Ti-Au-Sn compound TiAu6Sn (space group C2/m, monoclinic) by PBEsol => volume per atom 17.6 Å³ per atom
C7H5IO2 (space group P21) by r2SCAN+D3(BJ) => volume per atom 11.7 Å³ per atom; vs measured: volume 11.98 Å³/atom (153 K, diffraction)